Computed values

| Crystal | Space group | System | experiment | Functional | Remark | Result |
|---|---|---|---|---|---|---|
| YZrNb2Ge2 | P4mm | - | - | optB86b-vdW | - | volume per atom 19.6 A^3/atom |
| Ca3SSe2 | P-3m1 | - | - | r2SCAN meta-GGA | - | volume per atom 25.2 A^3/atom |
| La3Zn2Ga | P4/mmm, #123 | - | - | DFT (PBEsol) | - | electronic density of states near the Fermi level (within about 0.2 eV) 1.038 states/eV per atom; VRH shear modulus G 25.98 GPa; E_Hill 67.08 GPa; elastic constant C11 73.21 GPa; elastic constant C12 42.58 GPa; elastic constant C13 43.74 GPa |
| CaMnS2O8 | C2/m, #12 | - | - | r2SCAN0 | - | largest local spin magnetic moment μ_spin 4.460 μ_B |
| CaCuTeF | P4/nmm, #129 | -0.75% biaxial strain in the (001) plane | - | HSE06 hybrid DFT | - | calculated bandgap energy 2.70 eV |
| Ge | P43212, #96 | -1.5% biaxial strain in the (001) plane | unstrained Ge (P43212): volume = 20.45 Å³/atom (diffraction) | Tersoff (force field) | - | volume per atom 21.5 A^3/atom |
| CdSiF6 | R-3, #148 | -1% biaxial strain in the (10-10) plane | - | HSE06 hybrid DFT | - | calculated Eg^dir 7.663 eV; elastic strain energy 0.482 meV atom⁻¹; ⟨σ∥⟩ (tension positive) -0.588 GPa |
| ordered PbGe1.5Si1.5 | Pm, #6 | - | - | HSE06 hybrid DFT | - | volume per atom 25.4 A^3/atom |
| Ag2LiGaF6 | Fm-3m | - | - | DFT (PBEsol) | - | volume per atom 11.6 A^3/atom |
| ordered PbS0.6Se0.4 | Immm, #71 | - | - | B1WC | - | calculated bandgap energy 0.75 eV |
| ZrNbC | P-62m, #189 | - | - | r2SCAN meta-GGA | - | volume per atom 14.2 A^3/atom |
| Ge2SiC | Pmm2, #25 | +1.5% biaxial strain in the (001) plane | - | DFT (PBEsol) | doubtful: the k-mesh, or the interpolation on it, may be too coarse | volume per atom 16.1 A^3/atom |
| MoCu3Zn2 | P4/mmm, #123 | - | - | PET-OMat-S (machine-learned potential) | - | elastic constant C44 86.26 GPa; Poisson's ratio νH in the Hill approximation 0.352; polycrystalline longitudinal sound velocity 4.706 km s⁻¹; aggregate shear-wave velocity VS 2.247 km s⁻¹; Debye temperature derived from elastic moduli 318.6 K |
| BaLaPd6Au4 | Immm | - | - | r2SCAN meta-GGA | without LO-TO splitting | highest-frequency Γ mode without LO–TO splitting 214 cm⁻¹ |
| Li4AgCl5 | R3m, #160 | - | - | r2SCAN meta-GGA | - | lowest Γ-point phonon frequency excluding acoustic modes (imaginary reported as negative) 19.12 cm⁻¹; mean electronic dielectric constant ε∞ 2.615; static refractive index n(0) averaged over directions 1.617; birefringence (ne − no) 0.001 |
| YBiO4 | C2/c, #15 | - | - | DFT (PBEsol) | - | formation enthalpy -2.09 eV atom⁻¹ |